DFT results

formula & symmetry & case & functional & remark & result & observed \\
\hline
D019 YAl3 & P6_3/mmc, no. 194 & - & MS0 & - & calculated band gap 0.00 eV & - \\
Ga2AlPSb2 & Imm2, no. 44 & - & DFT-PBEsol & doubtful: the gap is so narrow that the bands may be inverted & mean electron mass 0.04 electron masses & - \\
intermetallic Sr2Au & Pnnm, no. 58 & +2.4% (010) biaxial strain & DFT-PBEsol & without LO-TO splitting & top optical phonon 130 cm⁻¹ & - \\
zincblende Si0.5Ge0.5 & F-43m, no. 216 & - & DFT-PBEsol & - & highest zone-centre vibration of the computed cell 406.6 cm⁻¹ & - \\
strontium calcium gold antimonide SrCaAuSb & F-43m, no. 216 & constrained to the SrCaAuBi lattice & PBE0 & - & calculated smallest direct gap 1.196 eV & - \\
Mg3BN3 & P6_3/m, no. 176 & at a pressure of 9 GPa & DFT-PBEsol & - & lowest optical phonon at the zone centre (negative if imaginary) 248.2 cm⁻¹; mean lattice thermal conductivity at 300 K 23.23 W/(m K); lattice thermal conductivity across the c axis at 300 K 22.48 W/(m K); lattice thermal conductivity along the c axis at 300 K 24.73 W/(m K); mean lattice thermal conductivity at 300 K with a single isotope of each element 24.18 W/(m K) & - \\
Rb2LiRhBr6 & P-3m1 & +3% uniaxial strain along [11-20] & DFT-PBEsol & - & energy relative to the unstrained cell 1.617 meV/atom; uniaxial stress, positive in tension 0.551 GPa & - \\
tungsten silicide WSi2 & Fddd, no. 70 & - & DFT-r2SCAN & - & lowest optical phonon at the zone centre (negative if imaginary) 168.9 cm⁻¹ & - \\
titanium palladium indium carbide Ti4PdInC2 & P-6m2, no. 187 & constrained to the Ti4CuInC2 lattice & DFT-r2SCAN & - & mean distance to the nearest neighbour 2.301 Å; mean distance from the Pd site to its 12 nearest neighbours 2.910 Å & - \\
Y2Zr2GeSi & P4mm, no. 99 & - & PET-OMat-S (machine-learned potential) & - & lowest optical phonon at the zone centre (negative if imaginary) 104.8 cm⁻¹ & - \\
HfSn3SSe7 & P3m1 & +2.4% biaxial strain in the (0001) plane, other dimensions held & HSE06+D3(BJ) & - & calculated smallest direct gap 1.605 eV; energy relative to the unstrained cell 12.99 meV/atom; mean in-plane stress, positive in tension 3.418 GPa & - \\
lanthanum osmium silicide LaOsSi3 & I4mm, no. 107 & - & DFT-r2SCAN & without LO-TO splitting & top optical phonon 390 cm⁻¹ & - \\
ordered Rb0.5Li0.5Br & Immm, no. 71 & uniaxial ε_[100] = +1.5%, ε_⊥ = 0 & r2SCAN+SOC & - & calculated band gap 4.77 eV & - \\
LaPbSbO6 & P312 & -1% biaxial strain in the (11-20) plane & DFT-r2SCAN & - & static permittivity 15.0 & - \\
hafnium tantalum niobium carbide HfTa2NbC4 & Pmmm, no. 47 & - & DFT-PBEsol & without LO-TO splitting & top optical phonon 661 cm⁻¹ & - \\
ordered AlAs0.5Sb0.5 & I-42d, no. 122 & - & TASK & doubtful & mean electron mass 0.32 electron masses & - \\
CaMg3H4P4 & P2 & - & DFT-PBEsol & - & mean electron mass 0.47 electron masses & - \\
CuPS3 & P4_2/mnm, no. 136 & uniaxial ε_[001] = +3.6%, ε_⊥ = 0 & DFT-PBEsol & - & lowest optical phonon at the zone centre (negative if imaginary) 39.19 cm⁻¹ & - \\
cesium potassium thallium chloride CsK2TlCl4 & P2/m, no. 10 & - & r2SCAN+SOC & - & energy of formation -1.94 eV per atom & - \\
B2NP & R3m, no. 160 & +0.75% (0001) biaxial strain & DFT-HSE06 & - & volume 8.8 Å³ per atom & - \\
barium manganese antimonide BaMn2Sb2 & I4/mmm, no. 139 & uniaxial ε_[100] = +3%, ε_⊥ = 0 & DFT-HSE06 & not the ground state & density of states within about 0.2 eV of the Fermi level 0.124 states/eV per atom; spin polarisation near the Fermi level -24.43 %; largest spin moment on one atom 4.654 μB & unstrained BaMn2Sb2 (tetragonal ThCr2Si2-type, I4/mmm): ordered moment = 3.83 μB (single crystal, for Mn, 6 K, single-crystal neutron diffraction) \\
Sr2NiO2F2 & I4/mmm & - & WC & - & density of states within about 0.2 eV of the Fermi level 0.405 states/eV per atom; spin polarisation near the Fermi level -67.63 %; largest spin moment on one atom 0.642 μB & - \\
francium zinc fluoride Fr2ZnF5 & P4/mmm, no. 123 & - & DFT-PBEsol & - & volume 22.2 Å³ per atom & - \\
TiTaCN & R-3m, no. 166 & - & HISS+SOC & - & density of states within about 0.2 eV of the Fermi level 0.261 states/eV per atom & - \\